Cs3VO(CO3)(O2)2 (Cm): calculated and measured properties

Volume. Calculations give 18.98 Å³/atom with r²SCAN, 18.32 Å³/atom with r²SCAN+rVV10 and 20.08 Å³/atom with GGA-PBE. Measurements give 18.91 Å³/atom (296 K, diffraction).